FeSO3 in R-3 / r2SCAN+U / E_f: -1.4 eV per atom
Mo4InS8 in F-43m / r²SCAN / E_f: -0.9 eV per atom
CrV3S8 in P-6m2 / r2SCAN+rVV10 / E_f: -0.9 eV per atom
Cr2BaRb2O8 in R-3m / r²SCAN / E_f: -2.4 eV per atom
AgYF4 in P4/mmm / r²SCAN / E_f: -3.3 eV per atom
demicheleite-(I) (BiSI) in Pnma / r2SCAN+rVV10 / E_f: -0.5 eV per atom; vs measured: formation enthalpy -121.7 kJ/mol (powder, 298 K, EMF of concentration cells)
CaLaCrMoO6 in Pc / r2SCAN+U / E_f: -2.9 eV per atom
AlCuCsF6 in Pnma / r²SCAN / E_f: -3.1 eV per atom
V3SnO8 in Cm / r2SCAN+U / E_f: -2.3 eV per atom
Dy2TiO5 in Pnma / r²SCAN / E_f: -3.8 eV per atom
BiLiF6 in R-3 / r²SCAN / E_f: -2.4 eV per atom
Ti6C2N in P42/mnm / r²SCAN / E_f: -1.0 eV per atom
wurtzite-stannite CdCu2GeSe4 / r²SCAN / E_f: -0.4 eV per atom
ZrAg2TeO6 in R-3 / r²SCAN / E_f: -1.6 eV per atom
InSbSe2 in R-3m / r2SCAN+rVV10 / E_f: -0.3 eV per atom
Ga3InN4 in P3m1 / r²SCAN / E_f: -0.5 eV per atom
Cd4NaP3 in R-3m / r²SCAN / E_f: -0.3 eV per atom
TaZnO3F in P-1 / r²SCAN / E_f: -2.7 eV per atom
RbAlS2O8 in P-3m1 / r²SCAN / E_f: -2.0 eV per atom
InAsS3 in Cmc2_1 / r2SCAN+rVV10 / E_f: -0.4 eV per atom
Mg2Cd2Te3Se in C2 / r2SCAN+rVV10 / E_f: -0.8 eV per atom
SnGe2O6 in C2/c / r²SCAN / E_f: -1.8 eV per atom
Fe6MnBa7F34 in C2/m / r2SCAN+U / E_f: -3.4 eV per atom
Bi2InS4 in Pbam / r²SCAN / E_f: -0.4 eV per atom
CdAg2SiSe2S2 in Fmm2 / r²SCAN / E_f: -0.5 eV per atom
Y2GeNbN5 in Cmc2_1 / r²SCAN / E_f: -1.3 eV per atom
HgMg2S3 in Fdd2 / r²SCAN / E_f: -1.2 eV per atom
Zn3SeS2 in Cc / r²SCAN / E_f: -0.9 eV per atom
BiBa2SbO6 in Fm-3m / r²SCAN / E_f: -2.2 eV per atom
CeHo3S6 in P21/m / r²SCAN / E_f: -2.4 eV per atom
GaLi3N2 in Ia-3 / r²SCAN / E_f: -0.7 eV per atom
Na4RuH6 in R-3c / r²SCAN / E_f: -0.4 eV per atom